Computed values

PBE0 gives LaTaN2O (Fmmm, no. 69) ((001)-plane biaxial strain: -0.75%) a computed smallest direct gap of 2.344 eV. As measured, unstrained LaTaN2O (alloy, Imma) has a band gap of 2.0 eV (optical measurement).
LDA gives Sr4PBiS (I4mm, no. 107) a computed smallest direct gap of 0.374 eV.